Computed values

crystal, space group, system, theory, remark, result, experimental value
antifluorite Mg2Si, -, -, r2SCAN+D3(BJ), -, shear modulus (Hill average) 53.62 GPa; Young's modulus (Hill average) 124.6 GPa; elastic constant C11 133.5 GPa; elastic constant C12 25.50 GPa; elastic constant C44 53.38 GPa, "shear modulus = 47.6 GPa (Voigt average from measured stiffnesses), Young's modulus = 110 GPa (resonant ultrasound), C11 = 121 GPa, C12 = 22 GPa, C44 = 46.4 GPa (300 K)"
rhombohedral HgZnTe2, R3m, -, DFT (LDA), doubtful, shear modulus (Hill average) 18.09 GPa; Young's modulus (Hill average) 48.36 GPa; elastic constant C11 75.94 GPa; elastic constant C12 37.73 GPa; elastic constant C13 33.14 GPa; elastic constant C33 85.54 GPa, -
tetragonal Hf2ZrCN2, I4mm, -, MACE-MPA-0 (machine-learned potential), -, shear modulus (Hill average) 168.6 GPa; Young's modulus (Hill average) 420.2 GPa; elastic constant C11 503.9 GPa; elastic constant C12 191.2 GPa; elastic constant C13 144.0 GPa; elastic constant C33 518.2 GPa, -
hexagonal diamond Si, P63/mmc, -, SCC-DFTB (tight binding), -, shear modulus (Hill average) 61.86 GPa; Young's modulus (Hill average) 153.3 GPa; energy relative to the diamond structure 9.84 meV/atom; Poisson's ratio (Hill average) 0.239; Vickers hardness (empirical estimate) 9.341 GPa, "Si (Fd-3m): shear modulus = 64.5 GPa, Young's modulus = 160 GPa (298 K), Poisson's ratio = 0.279, Vickers hardness = 12 GPa"
cubic TiAlCo4, F-43m, -, MACE-MPA-0 (machine-learned potential), -, shear modulus (Hill average) 71.97 GPa; Young's modulus (Hill average) 192.1 GPa; elastic constant C11 268.8 GPa; elastic constant C12 155.6 GPa; elastic constant C44 84.51 GPa, -
tetragonal SnSi4C5, I-4m2, -, DFT-PBEsol, -, shear modulus (Hill average) 154.4 GPa; Young's modulus (Hill average) 369.1 GPa; elastic constant C11 446.6 GPa; elastic constant C12 30.74 GPa; elastic constant C13 130.4 GPa, -
rhombohedral Sc2In2AlN5, R3m, -, PET-OMAD-S (machine-learned potential), -, shear modulus (Hill average) 120.5 GPa; Young's modulus (Hill average) 299.0 GPa; elastic constant C11 369.7 GPa; elastic constant C12 120.6 GPa; elastic constant C13 88.74 GPa; elastic constant C33 392.4 GPa, -
rhombohedral NiCu2Al2, R3m, -, EAM (force field), doubtful: it relaxed to a cell whose proportions differ from the given one's by over 8%, shear modulus (Hill average) 24.75 GPa; Young's modulus (Hill average) 67.23 GPa; elastic constant C11 117.7 GPa; elastic constant C12 59.27 GPa; elastic constant C13 53.35 GPa; elastic constant C33 145.4 GPa, -
hexagonal InGaS3, P63/mmc, -, DFT-PBE, -, shear modulus (Hill average) 26.09 GPa; Young's modulus (Hill average) 69.72 GPa; elastic constant C11 101.7 GPa; elastic constant C12 71.50 GPa; elastic constant C13 41.20 GPa; elastic constant C33 126.6 GPa, -
CdBrI, P-4m2, on the lattice of HgBrI, PBE+D3(BJ), -, shear modulus (Hill average) 5.07 GPa; Young's modulus (Hill average) 13.60 GPa; elastic constant C11 30.72 GPa; elastic constant C12 6.33 GPa; elastic constant C13 11.73 GPa, -
Ge13C3, Cm, -, GFN1-xTB (tight binding), doubtful: it relaxed to a cell whose proportions differ from the given one's by over 8%, shear modulus (Hill average) 27.43 GPa; Young's modulus (Hill average) 72.82 GPa, -
hexagonal Ta6VSiC4, P-6m2, -, PET-OMat-S (machine-learned potential), -, shear modulus (Hill average) 93.83 GPa; Young's modulus (Hill average) 248.9 GPa; elastic constant C11 375.7 GPa; elastic constant C12 181.5 GPa; elastic constant C13 162.9 GPa; elastic constant C33 386.8 GPa, -
rhombohedral Cd6SSe5, R3, -, DFT-PBEsol, -, shear modulus (Hill average) 15.30 GPa; Young's modulus (Hill average) 41.88 GPa; elastic constant C11 74.71 GPa; elastic constant C12 45.46 GPa; elastic constant C13 38.53 GPa, -
cubic Pb3NP, Pm-3m, -, MACE-MPA-0 (machine-learned potential), doubtful: the cell is unstable against strain in DFT, shear modulus (Hill average) 14.08 GPa; Young's modulus (Hill average) 38.43 GPa; elastic constant C11 83.36 GPa; elastic constant C12 29.41 GPa; elastic constant C44 8.82 GPa; Poisson's ratio (Hill average) 0.365, -
trigonal Sn2CGe, P3m1, -, PET-OMat-S (machine-learned potential), -, shear modulus (Hill average) 28.11 GPa; Young's modulus (Hill average) 73.31 GPa; elastic constant C11 92.32 GPa; elastic constant C12 43.10 GPa; elastic constant C13 43.12 GPa; elastic constant C33 121.5 GPa, -
monoclinic TaW2Mo, C2/m, "67% unlike-species pairs, C2/m ordering", EAM (force field), -, shear modulus (Hill average) 122.6 GPa; Young's modulus (Hill average) 318.7 GPa; highest zone-centre vibration of the computed cell 253.4 cm⁻¹; energy relative to the C2/m order with 44% unlike pairs 6.462 meV/atom; Poisson's ratio (Hill average) 0.300; longitudinal speed of sound in a polycrystal 5.104 km/s, -